Computed values

compound & symmetry & case & method & remark & result & experimental value \\
\hline
ZrSnS$_2$Te$_2$ & - & 2D sheet, biaxially strained in plane by +0.75% & WC & - & density of states within about 0.2 eV of the Fermi level 0.273 states/eV per atom; energy relative to the unstrained cell 0.997 meV/atom; mean in-plane stress, positive in tension 0.527 N/m & - \\
TaNbC2 & Imm2 & on the lattice of TaMoC2 & PBEsol & - & density of states within about 0.2 eV of the Fermi level 0.739 states/eV per atom; mean Fermi velocity 3.581 10⁵ m/s & - \\
Co$_3$Fe$_3$Si$_2$ & No. 160 & - & PBEsol & - & density of states within about 0.2 eV of the Fermi level 0.461 states/eV per atom; spin polarisation near the Fermi level -4.38 %; largest spin moment on one atom 2.675 μB & - \\
GeSi$_3$C$_3$Sn & No. 156 & - & GFN1-xTB (tight binding) & - & density of states within about 0.2 eV of the Fermi level 0.105 states/eV per atom & - \\
Ti$_2$W & No. 139 & ε$_{biax}$ = +1.5% in the (001) plane & PBE & - & density of states within about 0.2 eV of the Fermi level 1.758 states/eV per atom; mean Fermi velocity 2.566 10⁵ m/s & - \\
AlAg$_2$Ir$_2$As & No. 99 & - & PBEsol & doubtful & density of states within about 0.2 eV of the Fermi level 0.196 states/eV per atom & - \\
BaLi2 & P6/mmm & - & r2SCAN & - & density of states within about 0.2 eV of the Fermi level 0.674 states/eV per atom; mean Fermi velocity 4.783 10⁵ m/s & - \\
Heusler SnFeRu$_2$ & - & - & r2SCAN & - & density of states within about 0.2 eV of the Fermi level 0.462 states/eV per atom; mean Fermi velocity 4.561 10⁵ m/s; spin polarisation near the Fermi level 19.44 %; largest spin moment on one atom 3.351 μB & ordered moment = 3.16 μB (for Fe, 15 K, neutron powder diffraction) \\
WNb$_3$C$_2$ & No. 8 & -0.5% uniaxial deformation along [001] & PBEsol & - & density of states within about 0.2 eV of the Fermi level 0.393 states/eV per atom; energy relative to the unstrained cell 0.462 meV/atom; uniaxial stress, positive in tension -1.996 GPa & - \\
NbTaHfC$_3$ & No. 107 & - & PBE & - & density of states within about 0.2 eV of the Fermi level 0.304 states/eV per atom & - \\
FeRuBi$_2$O$_6$ & No. 146 & - & r2SCAN & - & density of states within about 0.2 eV of the Fermi level 0.595 states/eV per atom; spin polarisation near the Fermi level 8.95 %; largest spin moment on one atom 3.934 μB & - \\
HfZrGeN & No. 160 & -3% uniaxial deformation along [0001] & PBEsol & - & density of states within about 0.2 eV of the Fermi level 0.472 states/eV per atom; mean Fermi velocity 5.501 10⁵ m/s; uniaxial stress, positive in tension -4.397 GPa & - \\
GaAu$_3$ & No. 221 & - & SCAN & - & density of states within about 0.2 eV of the Fermi level 0.342 states/eV per atom; mean Fermi velocity 9.872 10⁵ m/s; shear modulus (Hill average) 2.71 GPa; Young's modulus (Hill average) 8.09 GPa; elastic constant C11 149.3 GPa; elastic constant C12 142.8 GPa & - \\
TiZrSe$_4$ & No. 119 & ε$_{biax}$ = +3% in the (001) plane & revPBE & doubtful & density of states within about 0.2 eV of the Fermi level 0.184 states/eV per atom & - \\
Co$_2$Hf & No. 227 & under an applied pressure of 12 GPa & PW91 & - & density of states within about 0.2 eV of the Fermi level 1.177 states/eV per atom & - \\
CsCl-type RhTi & - & - & PBE & - & density of states within about 0.2 eV of the Fermi level 1.382 states/eV per atom; mean Fermi velocity 3.498 10⁵ m/s & - \\
Ni$_2$PI & No. 166 & - & r2SCAN & - & density of states within about 0.2 eV of the Fermi level 0.622 states/eV per atom; mean Fermi velocity 4.168 10⁵ m/s & - \\
Cd$_2$SnSeTe$_2$ & No. 156 & constrained to the SnGe$_2$SeTe$_2$ lattice & rev-vdW-DF2 & - & density of states within about 0.2 eV of the Fermi level 0.150 states/eV per atom & - \\
Ga$_3$Pt$_5$ & No. 65 & under an applied pressure of 10 GPa & PBEsol & - & density of states within about 0.2 eV of the Fermi level 0.333 states/eV per atom & - \\
Pt$_4$GeSi$_3$ & No. 6 & +1% uniaxial deformation along [010] & PBE & - & density of states within about 0.2 eV of the Fermi level 0.245 states/eV per atom; energy relative to the unstrained cell 0.625 meV/atom; uniaxial stress, positive in tension 1.226 GPa & - \\
Ni$_5$CuFe$_2$ & No. 47 & (001) biaxial strain, ε$_∥$ = +1%, ε$_⊥$ = 0 & PBE & - & density of states within about 0.2 eV of the Fermi level 0.773 states/eV per atom; spin polarisation near the Fermi level -54.37 %; largest spin moment on one atom 2.941 μB; energy relative to the unstrained cell 2.653 meV/atom; mean in-plane stress, positive in tension 3.767 GPa & - \\
PtNiGe & Pm & -2% uniaxial strain along [001] & PBEsol & - & density of states within about 0.2 eV of the Fermi level 0.277 states/eV per atom; energy relative to the unstrained cell 1.786 meV/atom; uniaxial stress, positive in tension -1.901 GPa & - \\
Ni$_2$Pd$_2$GeSi$_3$ & No. 6 & ε$_{biax}$ = -0.5% in the (001) plane & BLYP & - & density of states within about 0.2 eV of the Fermi level 0.327 states/eV per atom & - \\
InRh & Pm-3m & on the lattice of MgRh & PBEsol & - & density of states within about 0.2 eV of the Fermi level 0.501 states/eV per atom; mean Fermi velocity 4.155 10⁵ m/s & - \\
AgCu2Co & P-6m2 & on the lattice of AgCu2Al & RPBE & - & density of states within about 0.2 eV of the Fermi level 0.735 states/eV per atom; mean Fermi velocity 3.947 10⁵ m/s; spin polarisation near the Fermi level -55.35 %; largest spin moment on one atom 1.700 μB & - \\
Ni$_3$CoGe$_2$Si$_2$ & No. 6 & +3% strain along [010], no Poisson relaxation & PBE & - & density of states within about 0.2 eV of the Fermi level 0.320 states/eV per atom & - \\
In2O & Pn-3m & - & revPBE & - & density of states within about 0.2 eV of the Fermi level 0.593 states/eV per atom & - \\
FeIrNi2 & Pmm2 & at 3 GPa & PBE & doubtful & density of states within about 0.2 eV of the Fermi level 1.092 states/eV per atom & - \\
RuSi$_2$ & No. 225 & constrained to the NiSi$_2$ lattice & PBE & - & density of states within about 0.2 eV of the Fermi level 0.634 states/eV per atom; mean Fermi velocity 6.326 10⁵ m/s; elastic constant C11 261.3 GPa; elastic constant C12 294.3 GPa; elastic constant C44 -34.26 GPa & - \\
Ga$_2$Zn$_3$Ag$_3$ & No. 25 & - & PBE & - & density of states within about 0.2 eV of the Fermi level 0.231 states/eV per atom & - \\
WC-type niobium mononitride & - & - & r2SCAN+rVV10 & - & density of states within about 0.2 eV of the Fermi level 0.087 states/eV per atom & - \\
TaTiO$_4$ & No. 65 & ε$_{biax}$ = +1% in the (100) plane & PBEsol & - & density of states within about 0.2 eV of the Fermi level 0.532 states/eV per atom; spin polarisation near the Fermi level 46.69 %; largest spin moment on one atom 0.454 μB; energy relative to the unstrained cell 3.164 meV/atom; mean in-plane stress, positive in tension 4.990 GPa & - \\